Task: estimate the r2SCAN+rVV10 result for Bi6TeO12 [R-3].
Answer: volume 15.3 Å3/atom

Task: estimate the r²SCAN result for Zr4ScSe8 [R-3m, #166].
Answer: volume 24.2 Å3/atom

Task: estimate the r²SCAN result for a randomly substituted solid solution of NiAl0.733Sc0.267 [Pm-3m, #221].
Answer: volume 12.8 Å3/atom

Task: estimate the r²SCAN result for a randomly substituted solid solution of Sr1.9Ba1.1V2O8 [R-3m, #166] (remark: The cell didn't keep the structure that is given, since the atoms of one kind of site moved 0.17 Å together, so its values are those of a distorted form).
Answer: volume 14.8 Å3/atom

Q: What does r²SCAN give for a random alloy of ZnSiAsP [I-42d]?
A: The volume is 20.1 Å3/atom.

Task: estimate the r²SCAN result for a random alloy of Mn0.75Sc0.25Pd [P4/mmm].
Answer: volume 15.5 Å3/atom

Q: What does r²SCAN give for Al4NiLa2Ge2 [I4/mmm, #139]?
A: The volume is 20.1 Å3/atom.

Q: What does r²SCAN give for a randomly substituted solid solution of Al3.5Ir0.5C3 [R-3m, #166]?
A: The volume is 11.7 Å3/atom.

Q: What does r²SCAN give for BeZn3Se4 [I-42m, #121]?
A: The volume is 21.2 Å3/atom.

Task: estimate the r2SCAN+rVV10 result for RbH2SBr [Pmma, #51].
Answer: volume 26.7 Å3/atom

Q: What does r2SCAN+rVV10 give for TiSnS4 [C2/m]?
A: The volume is 21.5 Å3/atom.

Q: What does r²SCAN give for a randomly substituted solid solution of In0.5La1.5O3 [Ia-3, #206]?
A: The volume is 17.0 Å3/atom.

Q: What does r²SCAN give for a random alloy of CoAl0.733Ga0.267 [Pm-3m]?
A: The volume is 11.4 Å3/atom.

Task: estimate the r2SCAN+rVV10 result for a randomly substituted solid solution of Cd0.375Zn0.625S [P63mc, #186].
Answer: volume 21.3 Å3/atom

Task: estimate the r2SCAN+rVV10 result for a random alloy of Ge0.622Mg0.378Te [R3m].
Answer: volume 26.6 Å3/atom

Task: estimate the r²SCAN result for a random alloy of RhAl0.5Mn0.5 [Pm-3m].
Answer: volume 13.6 Å3/atom

Task: estimate the r2SCAN+U result for a randomly substituted solid solution of CaV0.75Mn0.25O3 [Pnma, #62].
Answer: volume 10.8 Å3/atom

Task: estimate the r2SCAN+rVV10 result for IrBa6O2 [C2/m, #12].
Answer: volume 43.1 Å3/atom

Experimentally, Fe2O3 (R-3c) has a volume of 10.06 Å³/atom (diffraction).
Task: estimate the r2SCAN+U result for Fe2O3 [Ia-3].
Answer: volume 10.4 Å3/atom

Q: What does r²SCAN give for a randomly substituted solid solution of ZnSn0.625Si0.375P2 [I-42d, #122]?
A: The volume is 21.2 Å3/atom.

Task: estimate the r2SCAN+rVV10 result for GdSbBr6 [C2].
Answer: volume 34.5 Å3/atom

Task: estimate the r2SCAN+U result for a randomly substituted solid solution of Ni0.667Mg0.333Ta2O6 [P42/mnm, #136].
Answer: volume 11.3 Å3/atom

Q: What does r²SCAN give for a randomly substituted solid solution of Mn0.25Y0.75CoGe [Pnma, #62] (remark: One of its two starts of the spins gave no result, and may have been far lower, so its energies are only upper limits)?
A: The volume is 16.8 Å3/atom.

Q: What does r²SCAN give for a randomly substituted solid solution of Ru0.75Re0.25 [P63/mmc, #194]?
A: The volume is 13.8 Å3/atom.